Compound; Space group; Method; Result; experiment
monoclinic GeHfO8PbSi; P2; MACE-MPA-0 (machine-learned potential); lowest optical phonon frequency at Γ (imaginary shown as negative) 107.2 cm⁻¹; -
cubic Ni; Fm-3m; DFT (PBE); V/N 10.9 Å3/atom; volume = 10.94 Å³/atom (293 K, diffraction)